trigonal FeCoPt (P3m1, no. 156) / EAM (force field) / volume: 12.3 Å³ per atom
tetragonal AlGaN2 (P4/mmm, no. 123) / DFT-r2SCAN / C33: 409.6 GPa / C44: 277.0 GPa / ν_H: 0.203 / isotropic aggregate V_P: 9.410 km/s / transverse elastic wave velocity in the polycrystal: 5.742 km/s / Debye temperature Θ_D from the average sound velocity: 913.3 K
AgCu2Ge (Pm), -4.5% uniaxial strain along [010] / RPBE / D(E) averaged from about 0.2 eV below to about 0.2 eV above E_F: 0.265 states/eV per atom
Cd3Se2Te (Cmc21), +2% biaxial strain in the (010) plane / DFT-PBEsol / d_max from Cd to its first coordination shell: 2.828 angstrom / lattice strain perpendicular to the (010) planes: -1.724 %
cubic Laves phase ZrNi2 / DFT-PBEsol / D(E) averaged from about 0.2 eV below to about 0.2 eV above E_F: 1.017 states/eV per atom
monoclinic HfCo2GeSi4 (Pm, no. 6) / SevenNet-0 (machine-learned potential) / volume: 14.9 Å³ per atom
cubic barium stannate (Pm-3m, no. 221), (111) in-plane biaxial strain of +3%, no out-of-plane cell relaxation / DFT-r2SCAN / average of the two in-plane principal stresses (tension taken as positive): 9.883 GPa
tetragonal Y2ScGaN4 (P4mm, no. 99), lattice fixed to that of Y2ScInN4 / PET-OMAD-S (machine-learned potential) / lowest q = 0 optical phonon frequency ν_opt (minus sign if imaginary): -219.4 1/cm
monoclinic Mn3Ga (P2_1/m, no. 11), +0.5% equibiaxial strain in (010) / DFT-PBE / unit-cell edge length a: 5.059 angstrom / b lattice parameter: 4.210 angstrom / unit-cell parameter c: 5.342 angstrom / theoretical density: 7.769 g/cm³ / average nearest-neighbor distance: 2.485 angstrom / smallest first-neighbour distance of gallium: 2.529 angstrom; vs experiment: unstrained Mn3Ga (tetragonal, I4/mmm): density = 7184 kg/m³ (300 K, from X-ray cell)
trigonal RuCoNiSi6 (P3m1, no. 156), P = 3 GPa / DFT-PBEsol / unit-cell edge length a: 3.808 angstrom / unit-cell parameter c: 9.495 angstrom / theoretical density: 5.394 g/cm³ / average nearest-neighbor distance: 2.307 angstrom / smallest first-neighbour distance of nickel: 2.322 angstrom / d_max from Ni to its first coordination shell: 2.343 angstrom
GaN (Fmm2) / DFT-PBE / theoretical energy band gap: 0.85 eV; vs experiment: GaN (wurtzite, P63mc): band gap = 3.5 eV (300 K)
GeS2 (Ibam), -1.2% biaxial strain in the (001) plane / rVV10 / hole effective mass (harmonic mean over directions): 1.531 m_e / E(ε) − E(0): 0.814 meV/atom / average of the two in-plane principal stresses (tension taken as positive): -0.428 GPa
ScTaPtZn (P4mm) / DFT-r2SCAN / formation energy from the elements: -0.48 eV atom⁻¹
HfNBr (Pmmn) / PBE+D3(BJ) / unit-cell edge length a: 3.553 angstrom / b lattice parameter: 4.104 angstrom / unit-cell parameter c: 8.624 angstrom / theoretical density: 7.194 g/cm³ / average nearest-neighbor distance: 2.326 angstrom / smallest first-neighbour distance of hafnium: 2.124 angstrom; vs experiment: a = 3.561, b = 4.117, c = 8.644 Å (diffraction, on the paper's own axes)
monoclinic TaNbP2 (C2, no. 5) / AM05 (remark: doubtful: it includes the strain energy of another functional's geometry) / formation energy from the elements: -1.06 eV atom⁻¹
tetragonal Cs2Sn2Cl3Br3 (P4mm, no. 99) / PW91 (remark: doubtful: it includes the strain energy of another functional's geometry) / ΔE vs. P-4m2 order: -1.367 meV/atom